Computed values

1. monoclinic Al4 Ba1 Ca1 O8 (Pm, monoclinic), (100) plane strained biaxially by -1.5%: HSE12 calculated smallest direct gap 6.742 eV, median energy of the optical transitions 14.58 eV
2. rhombohedral Br1 N1 Ti1 (R-3m, rhombohedral): DSH calculated smallest direct gap 2.826 eV
3. Cu2CdGeS3Te (Cm): vdW-DF-cx calculated smallest direct gap 0.316 eV
4. rhombohedral Cd1 Mg3 S2 Te2 (R3m, rhombohedral): MS2 calculated smallest direct gap 1.180 eV
5. monoclinic Ge4 Se3 Te1 (Pm, monoclinic), -1.6% [010] uniaxial strain: evGW@r2SCAN calculated smallest direct gap 1.224 eV
6. monoclinic Ag1 Hg2 In1 S4 (Cm, monoclinic): hybrid DFT (HSE06) calculated smallest direct gap 0.700 eV, median energy of the optical transitions 5.234 eV
7. orthorhombic Al1 O4 Ta1 (Cmcm, orthorhombic): GW (G₀W₀@r2SCAN) calculated smallest direct gap 6.621 eV
8. scheelite-type ScVO4 (I41/a): hybrid DFT (HSE06) calculated smallest direct gap 4.082 eV; vs experiment: ScVO4 (I41/amd): optical gap 3.49 eV (77 K, lowest band of the luminescence excitation spectrum)
9. tetragonal Cl5 Cs2 In1 (P4/mmm, tetragonal): LDA (VWN) calculated smallest direct gap 2.853 eV
10. triclinic C4H12F4O2Se2Sn2 (P-1, triclinic), pressurized to 0.5 GPa: DD-r2SCANH calculated smallest direct gap 6.526 eV
11. CO2 (P6222): hybrid DFT (HSE06) calculated smallest direct gap 8.810 eV
12. 1T-PtS2 (P-3m1, trigonal), (10-10) plane strained biaxially by +2%: GFN1-xTB (tight binding) (remark: doubtful: the gap is so narrow that the bands may be crossed or inverted) calculated smallest direct gap 0.565 eV
13. trigonal S7 Sn4 Te1 (P3m1, trigonal), +3% (0001) biaxial strain, out-of-plane dimension fixed: HSE06+D3(BJ) calculated smallest direct gap 1.683 eV
14. orthorhombic B1 Ca1 F5 (Pmn21, orthorhombic): HSE12 calculated smallest direct gap 10.76 eV, median energy of the optical transitions 20.36 eV
15. Mg3Hg5S7Se (P3m1): DFT (r2SCAN) (remark: doubtful: the gap is so narrow that the bands may be crossed or inverted) calculated smallest direct gap 0.096 eV
16. monoclinic C6 Cl4 Ru2 Te6 (C2/m, monoclinic), pressurized to 2 GPa: DFT-LDA calculated smallest direct gap 1.070 eV